Simulation summary

* NbMn4Al [F-43m]: LDA calculated band gap 0.00 eV
* cubic CdTe, -0.8% uniaxial strain along [110]: PBEsol+D3 strain energy 0.253 meV per atom, uniaxial stress (tension positive) -0.309 GPa
* monoclinic Ba₃Pd₃Zn₃CdSi₂ [Cm, #8]: vdW-DF-cx cell volume per atom 24.1 Å3/atom
* tetragonal TiMoAu [P4/nmm, #129], on the lattice of TiNbAu: LDA calculated band gap 0.00 eV
* In3AlN4 [R3m]: PBEsol heat of formation -0.27 eV per atom
* SnSi3 [P2/m]: r2SCAN ρ 3.588 g/cm^3, average nearest-neighbour interatomic distance 2.413 Å, unit-cell parameter a 7.009 Å, b-axis lattice constant 4.046 Å, c lattice constant 7.039 Å, conventional unit cell angle β 109.7 °
* Bi2Te3-type In2Te3 [R-3m]: LDA cell volume per atom 29.3 Å3/atom [observed: In2Te3 (F-43m): volume 35.18 Å³/atom (diffraction)]
* orthorhombic GaAl₃SbAs₃ [Pmm2, #25]: LDA (remark: doubtful) harmonic mean of the directional hole effective masses 0.324 m_e
* TaS2 [R-3m]: vdW-DF average DOS within approximately ±0.2 eV of the Fermi level 0.602 states/eV per atom, avg. Fermi velocity v_F 4.523 10⁵ m/s
* monoclinic Ti₄MoWAl₆ [C2/m, #12]: HSE06 cell volume per atom 15.6 Å3/atom
* tetragonal GaAl₄P₅ [I-4, #82]: r2SCAN heat of formation -0.70 eV per atom
* tetragonal Cr₆MnCoSn₄ [I4mm, #107]: PET-OMat-S (machine-learned potential) B_0 47 GPa
* tetragonal Cu₂GaSi [P4/mmm, #123]: LDA (remark: doubtful: it includes the strain energy of another functional's geometry) heat of formation 0.08 eV per atom
* cubic LaPdSb [F-43m, #216]: HSE06 calculated band gap 0.60 eV
* rhombohedral WMoO₆ [R3m, #160], +2% uniaxial strain along [0001]: PBEsol (remark: without LO-TO splitting) highest phonon wavenumber at q = 0 (without LO–TO splitting) 1034 1/cm
* rhombohedral ZnInF₆ [R-3, #148], +3.6% shear strain between [0001] and [1-100]: r2SCAN average nearest-neighbour interatomic distance 1.946 Å, shortest bond length from Zn to its first coordination sphere 1.915 Å, maximum distance from Zn to its first-shell neighbors 1.959 Å
* tetragonal Ba₄CaSe₅ [I4/mmm, #139]: rVV10 harmonic mean of the directional hole effective masses 0.486 m_e
* monoclinic Cs₃RbCu₂P₂ [Pm, #6]: r2SCAN+D3(BJ) (remark: doubtful) relative permittivity ε_r (electronic contribution, averaged over directions) 6.091, directionally averaged long-wavelength refractive index 2.468
* cubic Nb₂Ru₆B [Fm-3m, #225]: HSE06 (remark: without LO-TO splitting) highest phonon wavenumber at q = 0 (without LO–TO splitting) 671 1/cm
* tetragonal SrZrRh₂ [P4/mmm, #123]: HSE06 lowest zone-centre optic mode frequency (negative when imaginary) 76.22 1/cm
* tetragonal GeC [P4₂/mnm, #136]: PET-OMAD-S+D3(BJ) (machine-learned potential) lowest zone-centre optic mode frequency (negative when imaginary) 71.02 1/cm
* Al6N2P3As [P3m1]: HSE06 calculated direct gap E_g,dir 0.200 eV
* hexagonal CrGe₂ [P6₂22, #180]: r2SCAN (remark: without LO-TO splitting) highest phonon wavenumber at q = 0 (without LO–TO splitting) 292 1/cm
* rhombohedral Mg₂YBiO₆ [R3, #146]: PBEsol heat of formation -2.34 eV per atom